- antifluorite disodium selenide (Fm-3m, cubic), +1% (111) biaxial strain: PBE+D3(BJ) volume 25.4 Å³/atom; vs experiment: unstrained Na2Se (Fm-3m): volume = 26.31 Å³/atom (diffraction)
- iridium dioxide (IrO2) (P4_2/mnm, tetragonal), at 3 gigapascals: PET-OMAD-S (machine-learned potential) shear modulus (Hill average) 98.59 GPa, Young's modulus (Hill average) 266.6 GPa, elastic constant C11 333.0 GPa, elastic constant C12 292.7 GPa, elastic constant C13 213.5 GPa, elastic constant C33 646.5 GPa